Q: What does PBE0@PBE give for trigonal ordered Ge$_{0.25}$Si$_{0.75}$O$_2$ (P321)?
A: The computed VBM–CBM gap is 6.58 eV.

When W0.5Mo0.5SSe (alloy, P63/mmc) is measured, the optical gap is 1.74 eV (nanostructure, UV-Vis absorbance).
Task: estimate the vdW-DF-C09 result for trigonal ordered W$_{0.5}$Mo$_{0.5}$SSe (P3m1) (+0.75% biaxial strain in the (0001) plane).
Answer: computed VBM–CBM gap 0.62 eV

Q: What does DFT-PBEsol give for orthorhombic GaPtCa (Pnma) (+2% uniaxial strain along [100])?
A: The computed VBM–CBM gap is 0.00 eV.

Task: estimate the HSE06@PBE result for HSe (P41212).
Answer: computed VBM–CBM gap 3.32 eV

Q: What does DFT (r2SCAN) give for cubic ordered GaSb$_{0.75}$P$_{0.25}$ (P$\bar{4}$3m) (-0.5% biaxial strain in the (001) plane)?
A: The computed VBM–CBM gap is 0.21 eV.

Measurements on ScN (Fm-3m) find a band gap of 0.9 eV.
Task: estimate the DFT (r2SCAN) result for rock salt ScN.
Answer: computed VBM–CBM gap 0.28 eV

Q: What does DFT-PBEsol give for orthorhombic SnZrPb$_2$O$_6$ (Amm2) (-1% biaxial strain in the (100) plane)?
A: The computed VBM–CBM gap is 2.46 eV.

Task: estimate the DFT-PBEsol result for orthorhombic TiTaN$_2$ (Imm2) (on the lattice of TaVN2).
Answer: computed VBM–CBM gap 0.00 eV